Simulation summary

## tetragonal Rb₂FeF₅ [No. 123], -3% uniaxial strain along [001]
PBEsol results
net magnetization: 0.00 μB/atom

## rhombohedral Co₂Pt₃ [No. 166]
PBEsol results
net magnetization: 0.82 μB/atom

## hexagonal PtNi₅ [No. 189]
LDA (VWN) results
net magnetization: 0.58 μB/atom

## tetragonal ZrVF₆ [No. 139]
PBEsol results
net magnetization: 0.00 μB/atom

## tetragonal Mn₂CoGe [No. 123], +1.5% biaxial strain in the (001) plane
HSE06 results
remark: doubtful: it relaxed to a cell whose proportions differ from the given one's by over 8%
net magnetization: 2.59 μB/atom
lab value: unstrained Mn2CoGe (F-43m): saturation moment per atom = 0.7475 μB (polycrystal, 5 K, SQUID)

## monoclinic Cu₂NiO₂ [No. 15], spins parallel
LDA results
net magnetization: 0.38 μB/atom

## AgCoNi2 [Imm2]
r²SCAN results
net magnetization: 0.81 μB/atom

## orthorhombic Co₄RhNiAl₆ [No. 44], +1% uniaxial strain along [001]
r²SCAN results
net magnetization: 0.19 μB/atom

## NdCuAl [P-62m]
v2-sregTM results
net magnetization: 1.10 μB/atom
lab value: saturation moment per atom = 0.6 μB (Fe2P type, printed per rare-earth atom)

## tetragonal Fe₂Mg₂OTe₃ [No. 115], spins up-up-down-down
N12 results
net magnetization: 0.00 μB/atom

## hexagonal CoNi₅ [No. 189], -2% biaxial strain in the (0001) plane
TM results
net magnetization: 0.83 μB/atom

## tetragonal Ni₃Au [No. 139], on the lattice of Ni3Cu
PBEsol results
net magnetization: 0.36 μB/atom
lab value: unstrained Ni0.75Au0.25 (alloy, Fm-3m): saturation moment per atom = 0.32 μB (quenched solid solution, from saturation magnetisation extrapolated to 0 K)